Cd2PtAg (space group #47), same cell size and shape as Mg2PtAg; PBEsol; computed electronic band gap 0.00 eV
Sr3Ga2O6 (space group I4/mmm); HSE06; formation energy -2.47 eV per atom
rocksalt BaO, +0.8% [001] uniaxial strain; HSE06; computed electronic band gap 3.28 eV; vs experiment: unstrained BaO (Fm-3m): band gap = 3.95 eV
Cs4AgAuPAs (space group #8); PET-MAD-S 1.6 (machine-learned potential); G_VRH 8.43 GPa; VRH-averaged elastic modulus E 21.93 GPa; ω_max(Γ) of the simulation cell 285.6 cm^-1; mixing enthalpy with respect to Amm2 Cs4Ag2PAs and Amm2 Cs4Au2PAs -3.760 meV/atom; Voigt-Reuss-Hill Poisson ratio ν_VRH 0.301; polycrystalline longitudinal elastic wave velocity v_l 2.327 km/s